First-principles data

Crystal, Space group, Case, Functional, Remark, Result, lab value
TiMoCo6, I4/mmm, -, GGA-PBEsol, -, DOS within ~0.4 eV of EF 1.093 states/eV per atom, -
Cs4RbKBi2, P-6, -, r²SCAN, -, average volume per atom 54.9 Å3/atom, -
Sn3S3Se2Te, P3m1, -, M06-SX, "doubtful: the average over energy may be far from the value at the Fermi level itself, and can even change the other way", DOS within ~0.2 eV of EF 0.080 states/eV per atom, -
Rb2MnFeC6N6, Fm-3m, +1% uniaxial strain along [111], PET-OMat-S (machine-learned potential), -, "ΔE vs. the undeformed cell 0.047 meV per atom; σ (uniaxial, tension positive) 0.158 GPa", -
HgZn3STe3, R3m, -, r²SCAN, -, average volume per atom 27.8 Å3/atom, -
NiBiNO, P4/nmm, -, N12, -, computed bandgap energy 0.00 eV, -
InAl4As4Sb, R3m, -0.5% biaxial strain in the (0001) plane, HSE06, -, strain perpendicular to the (0001) plane 0.257 %, -
Ti, P6/mmm, -, r²SCAN, -, DOS within ~0.2 eV of EF 0.841 states/eV per atom; average electron speed at the Fermi level 2.153 10⁵ m/s, -
Hf4ZrIr5, P4/mmm, -, r²SCAN, -, formation enthalpy -0.99 eV per atom, -
W2CoPtNi2, P4mm, -, GGA-PBEsol, -, average volume per atom 12.9 Å3/atom, -
MgAgHg2Te4, Ama2, -, r²SCAN, -, elastic Debye temperature θD 126.9 K, -
Co5CuTi6, Cmmm, -1% biaxial strain in the (100) plane, EAM (force field), -, ΔE vs. the undeformed cell 2.189 meV per atom; mean in-plane stress σ∥ (positive = tensile) -2.510 GPa, -
Zr6SiP2, P-62m, -, AM05, -, computed bandgap energy 0.00 eV, -
Pd3In, Pm-3m, +1.2% biaxial strain in the (110) plane, LDA, -, average volume per atom 15.4 Å3/atom, -
La3ScPt4, P4/mmm, -, HSE06, -, computed bandgap energy 0.00 eV, -
Ti2Cr, I4/mmm, "+3% biaxial strain in the (001) plane, other dimensions held", MACE-MPA-0 (machine-learned potential), -, ΔE vs. the undeformed cell 17.42 meV per atom; mean in-plane stress σ∥ (positive = tensile) 5.732 GPa, -
face-centered cubic Pd, -, -0.75% biaxial strain in the (111) plane, PET-MAD-S 1.6 (machine-learned potential), -, ΔE vs. the undeformed cell 1.369 meV per atom; mean in-plane stress σ∥ (positive = tensile) -2.081 GPa, -
SrCuNiP2, F222, F222 order, optPBE-vdW, -, DOS within ~0.4 eV of EF 0.342 states/eV per atom, -
WCo4Pt, F-43m, -, HSE06, "doubtful: the run may have ended in a false, metastable or unconverged electronic or spin state", lowest Γ-point phonon frequency excluding acoustic modes (imaginary reported as negative) -184.7 cm-1, -
Pt4NiCd, P4/mmm, -, MACE-MPA-0 (machine-learned potential), -, B0 201 GPa, -
KRuF6, R-3, -, LDA, -, magnetic moment per atom 0.38 Bohr magnetons per atom, -
CsTlRuBr6, P42/mmc, -, r²SCAN, "doubtful: the run may have ended in a false, metastable or unconverged electronic or spin state", formation enthalpy -1.07 eV per atom, -
Ba2LaCoO6, Fm-3m, -1% biaxial strain in the (001) plane, PET-OMat-S (machine-learned potential), -, average volume per atom 14.8 Å3/atom, -
Pd4Cd3Al, I4/mmm, -, WC, -, computed bandgap energy 0.00 eV, -
Ni4AuSn5, P4/mmm, -, GGA-PBEsol, -, density 10.11 g/cm³; mean nearest-neighbor separation 2.756 angstrom; unit-cell edge length a 3.144 angstrom; c 17.05 angstrom; first-shell ⟨d⟩ at the Ni site 2.896 angstrom, -
Ga5Al3Sb6As2, Cm, -, r²SCAN, -, average distance from the Sb site to its 4 nearest neighbors 2.647 angstrom, -
Ba7FeBi2O2, I4/mmm, -, GGA-PBEsol, doubtful, formation enthalpy -1.11 eV per atom, -
BaZnCdGa2, Imm2, -, PET-OMAD-S (machine-learned potential), without LO-TO splitting, highest Γ-point phonon frequency 170 cm-1, -
α-cristobalite GeO2, P41212, +2% uniaxial strain along [100], DD-RSH-CAM, -, computed bandgap energy 8.26 eV, "unstrained GeO2 (rutile, P42/mnm): band gap = 4.68 eV (10 K, optical absorption)"
Ru2CoNi2Al3, R3m, +3% uniaxial strain along [1-100], PBEsol+DMFT, -, computed bandgap energy 0.00 eV, -
tetragonal Heusler MnRh2Sb, -, -, r²SCAN, without LO-TO splitting, highest Γ-point phonon frequency 213 cm-1, -
PtAs2, Pa-3, -, r²SCAN, -, unit-cell edge length a 6.009 angstrom; density 10.56 g/cm³; mean nearest-neighbor separation 2.448 angstrom, "a = 5.94 Å (sperrylite, pyrite type, X-ray diffraction), density = 10.58 g/cm³ (sperrylite, 298 K)"